Simulation summary

We ran r2SCAN on C14 CeOs2 (space group P6_3/mmc, #194) and found that its formation energy is -0.24 eV/atom. In the lab, InI2 (Pnna) shows a volume of 42.98 Å³/atom (diffraction). When indium diiodide (space group Pnna, #52) is calculated with HSEsol, the volume is 42.0 Å³/atom. When eta-Nb3Fe3N (space group Fd-3m) is calculated with r2SCAN, the volume is 13.4 Å³/atom. When NdTm4OsTe4 (space group Cm, #8) is calculated with r2SCAN+rVV10 (remark: 4f moments left out; the magnetic order is undecided), the net magnetic moment is 0.09 μB/atom.